First-principles data

LDA+SOC predicts that a sheet of PtMoSe4 has a work function of 4.98 eV. HSE06 gives a 2D sheet of BeCSSi a calculated smallest direct gap of 2.655 eV. r2SCAN+rVV10 predicts that B$_{2}$FeRe$_{2}$ (P4/mbm, tetragonal) has a density of states within about 0.2 eV of the Fermi level of 0.632 states/eV per atom. In the lab, unstrained CuGaSe2 (I-42d) shows a highest zone-centre phonon of 257 cm⁻¹ (polarised infrared reflectivity). r2SCAN+D3(BJ) gives chalcopyrite copper gallium diselenide (I$\bar{4}$2d, tetragonal) (under biaxial strain of +3% in the (001) plane) (remark: without LO-TO splitting) a highest zone-center phonon frequency of 243 cm⁻¹. LDA predicts that Pb$_{5}$Se$_{2}$Te$_{3}$ (C2/m, monoclinic) (under biaxial strain of +0.5% in the (001) plane) has an energy relative to the unstrained cell of 0.515 meV/atom and a mean in-plane stress, positive in tension of 0.543 GPa. PBE+SOC gives HfSi$_{4}$W (Amm2, orthorhombic) a density of states within about 0.2 eV of the Fermi level of 0.580 states/eV per atom. PET-OMat-S (machine-learned potential) predicts that In$_{2}$Si$_{2}$Sr (I4/mmm, tetragonal) has a lowest optical phonon at the zone centre (negative if imaginary) of 63.99 cm⁻¹. r2SCAN predicts that Hf3Cu4Ge2 (P-62m) (+1.2% uniaxial strain along [11-20]) has a lattice constant a of 6.339 Å, a lattice constant c of 3.958 Å, a density of 11.19 g/cm³, a mean distance to the nearest neighbour of 2.514 Å, a shortest distance from Hf to its first shell of neighbours of 2.605 Å and a longest distance from Hf to its first shell of neighbours of 3.352 Å. PBE gives GaInN$_{4}$Sc$_{2}$ (I$\bar{4}$m2, tetragonal) (applied [100]–[001] shear of +4.5%) a mean electron effective mass of 0.26 electron masses. r2SCAN gives Li$_{2}$NbO$_{8}$V$_{3}$ (Cc, monoclinic) a net magnetic moment of 0.00 μB per atom. LAK gives HfN$_{4}$Nb$_{2}$Ta (R$\bar{3}$m, rhombohedral) a density of states within about 0.2 eV of the Fermi level of 0.357 states/eV per atom. PET-OMat-S (machine-learned potential) predicts that Pb2ZrTiO6 (P4/mmm) (at 2.5 GPa) has a volume of 13.4 Å³ per atom. HSEsol predicts that Zr2GeSiO8 (C2/m) has a calculated band gap of 2.88 eV. MACE-MPA-0 (machine-learned potential) predicts that Cd$_{3}$SeTe$_{2}$ (Cm, monoclinic) (uniaxially strained by +1% along [001]) has a volume of 34.5 Å³ per atom. r2SCAN predicts that Ruddlesden–Popper La$_{2}$Na$_{2}$O$_{10}$Ti$_{3}$ (at 8 GPa) (remark: doubtful) has a hole mass (harmonic mean over directions) of 1.417 m_e. optB88-vdW predicts that CsCl-type osmium monosilicide (remark: without LO-TO splitting) has a highest zone-center phonon frequency of 232 cm⁻¹. PBE gives CrMoN$_{2}$ (R$\bar{3}$m, rhombohedral) (keeping the TiMoN$_{2}$ lattice) a density of states within about 0.2 eV of the Fermi level of 0.551 states/eV per atom, a mean Fermi velocity of 3.924 10⁵ m/s, a spin polarisation near the Fermi level of 35.06 % and a largest spin moment on one atom of 2.822 μB. PBE0@PBE predicts that CaMg$_{2}$Sb$_{2}$ (P$\bar{3}$m1, trigonal) (under biaxial strain of +1.2% in the (10$\bar{1}$0) plane) has a calculated band gap of 1.92 eV. Experiment gives HfSiO4 (I41/amd) at ambient pressure a volume of 10.73 Å³/atom (diffraction). PBEsol gives HfSiO4 (Pmmm) (at 5 GPa) a volume of 10.1 Å³ per atom. vdW-DF-cx gives PbZnS2 (Cm) (on the lattice of PbCdS2) a calculated band gap of 0.83 eV. PBEsol gives AuInO (Cmme, orthorhombic) (at 9 GPa) a density of states within about 0.4 eV of the Fermi level of 0.144 states/eV per atom. optB86b-vdW gives a 2D sheet of Br$_{4}$CoNi a net magnetic moment of 0.80 μB per atom. PET-OMat-S (machine-learned potential) predicts that B$_{2}$P$_{3}$SbSc$_{2}$ (Fmm2, orthorhombic) (remark: without LO-TO splitting) has a highest zone-center phonon frequency of 688 cm⁻¹. PBE predicts that Ta5N6 (P63/mcm) (+1.6% uniaxial strain along [11-20], other dimensions held) has an energy relative to the unstrained cell of 4.387 meV/atom and a uniaxial stress, positive in tension of 7.980 GPa. r2SCAN predicts that ClHg$_{2}$P (R3m, rhombohedral) (remark: doubtful: it includes the strain energy of another functional's geometry) has a formation energy of -0.18 eV per atom. PBEsol gives CMoNZr (P3m1, trigonal) (applied [0001]–[11$\bar{2}$0] shear of +1.5%) a mean distance to the nearest neighbour of 2.202 Å, a shortest distance from Zr to its first shell of neighbours of 2.290 Å and a longest distance from Zr to its first shell of neighbours of 2.372 Å. PBE+D3(BJ) gives tungsten disulfide (WS$_{2}$) (P6$_{3}$/mmc, hexagonal) (uniaxial [11$\bar{2}$0] strain of +2%, laterally clamped) an energy relative to the unstrained cell of 5.215 meV/atom and a uniaxial stress, positive in tension of 4.670 GPa. rev-vdW-DF2 gives hexagonal boron nitride (uniaxially strained by +1.6% along [11$\bar{2}$0]) a lowest optical phonon at the zone centre (negative if imaginary) of 35.78 cm⁻¹. PBE gives B2 CoTi a density of states within about 0.2 eV of the Fermi level of 0.954 states/eV per atom, a mean Fermi velocity of 3.368 10⁵ m/s, a spin polarisation near the Fermi level of 36.28 % and a largest spin moment on one atom of 0.912 μB. LDA predicts that FeSe (Cmme) (+2.4% biaxial strain in the (001) plane, other dimensions held) has a net magnetic moment of 0.00 μB per atom. PET-MAD-S 1.6 (machine-learned potential) predicts that Au$_{2}$CuSn (P4mm, tetragonal) (remark: without LO-TO splitting) has a highest zone-center phonon frequency of 184 cm⁻¹. PBE gives hcp Ag (P63/mmc) a lowest optical phonon at the zone centre (negative if imaginary) of 63.24 cm⁻¹.